Computed values

Q: What does optB86b-vdW give for AlSbO4 (space group Cmmm)?
A: The magnetic moment is 0.00 μB per atom.

Task: estimate the r2SCAN+rVV10 result for TlScS$_{2}$ (thallium scandium sulfide) (space group No. 156).
Answer: volume per atom 24.7 A^3/atom

Q: What does HSE give for Li$_{2}$MgGeSe$_{4}$ (space group No. 31)?
A: The computed E$_{g}$ is 2.85 eV.

Q: What does GGA-PBE give for the (0001) surface of BaAlSi (space group P63/mmc)?
A: The surface energy per unit area is 0.76 J/m².

Q: What does r²SCAN give for the (010) face of BaScSnSe (barium scandium tin selenide) (space group No. 63)?
A: The surface energy per unit area is 0.30 J/m².

Q: What does r²SCAN give for SrMg$_{2}$Sb$_{2}$ (strontium magnesium antimonide) (space group No. 164)?
A: The ΔE$_{f}$ is -0.94 eV atom⁻¹.

Q: What does r²SCAN give for MoNiP (molybdenum nickel phosphide) (space group No. 62)?
A: The magnetic moment is 0.00 μB per atom.

Q: What does HSE give for α-MgH$_{2}$ (space group No. 136)?
A: The computed minimum direct band gap is 5.79 eV.

Task: estimate the VASP (PBEsol) result for a crystal of silicon grown at 1200 °C with gallium impurities at a density of 10^18.5 cm⁻³.
Answer: log10 p (cm^-3) 18.42, acceptor ionisation energy 0.0362 eV and thermodynamic supersaturation -0.714 eV

Q: What does r²SCAN give for the Ir-Zn compound IrZn (space group No. 221)?
A: The density is 15.81 g cm⁻³, the energy relative to competing phases is 70 meV per atom, the atomization energy per atom is 4.47 eV atom⁻¹ and the density of states at the Fermi energy is 0.79 per eV per atom.

Task: estimate the r2SCAN+rVV10 result for ThTi2O6 (space group C2/m).
Answer: density 6.12 g cm⁻³, energy relative to competing phases 10 meV per atom and atomization energy per atom 7.36 eV atom⁻¹
Experimentally, it has a density of 6.13 g/cm³ (synthetic, calcined hydroxides, X-ray diffraction).

Q: What does GGA-PBE give for the (0001) face of Cs-Pt-Zn compound CsPt$_{2}$Zn (space group No. 194)?
A: The work function is 1.42 eV.

Task: estimate the DFT code (PBEsol) result for Si: silicon with 2 Sn added and 3 Si removed, structure 2ba9f5.
Answer: energy relative to the starting structure -0.11 eV

Task: estimate the r²SCAN result for the Ti-Nb-Pt compound TiNbPt$_{8}$ (space group No. 38).
Answer: volume per atom 15.4 A^3/atom

Task: estimate the HSE result for TaON (space group No. 166).
Answer: computed minimum direct band gap 3.50 eV
In experiments on TaON (C2/m), the smallest direct gap is 2.59 eV (powder, optical).

Task: estimate the GGA-PBEsol result for CeNiSi (cerium nickel silicide) (space group No. 109).
Answer: PBEsol band gap excluding f states (at the Hubbard-I valence) 0.0 eV

Task: estimate the VASP (PBEsol) result for zinc-doped CuInSe$_{2}$ with a dopant concentration of 10^15 cm⁻³, grown at 350 °C with anion and copper shares of 1 and 1 respectively.
Answer: log10 p (cm^-3) 20.70, acceptor ionisation energy 0.0386 eV, common logarithm of the compensating charge per cubic centimetre 18.1 and thermodynamic supersaturation -0.761 eV

Q: What does a hydrogen-like model (on r2SCAN's band mass) give for an interstitial H atom (H$_{i}$) in CaB$_{2}$C$_{2}$ (space group No. 140)?
A: The E$_{C}$ − E$_{D}$ is 0.02 eV and the deepest defect level measured from the nearest band edge is 0.02 eV.

Task: estimate the GGA-PBE result for the (001) face of Y-Hf-W-Re compound Y$_{2}$Hf$_{4}$W$_{9}$Re$_{3}$ (space group No. 12).
Answer: surface energy per unit area 2.23 J/m²

Q: What does HSE give for RbKWO$_{4}$ (rubidium potassium tungsten oxide) (space group No. 12)?
A: The computed E$_{g}$ is 6.19 eV.

Q: What does r2SCAN+rVV10 give for the (107) face of PbBr (lead bromide) (space group No. 139)?
A: The surface energy per unit area is 0.14 J/m².

Task: estimate the HSE result for SnBr$_{2}$F$_{2}$ (space group No. 123).
Answer: computed minimum direct band gap 2.52 eV

Task: estimate the DD-r2SCANH with spin-orbit coupling result for LaYO$_{2}$Br$_{2}$ (space group No. 99).
Answer: DD-r2SCANH minimum direct gap minus fundamental gap 0.00 eV

Q: What does r²SCAN give for the Y-Sn compound Y$_{5}$Sn$_{3}$ (space group No. 193)?
A: The density is 5.80 g cm⁻³, the energy relative to competing phases is -90 meV per atom, the atomization energy per atom is 4.66 eV atom⁻¹ and the density of states at the Fermi energy is 0.51 per eV per atom.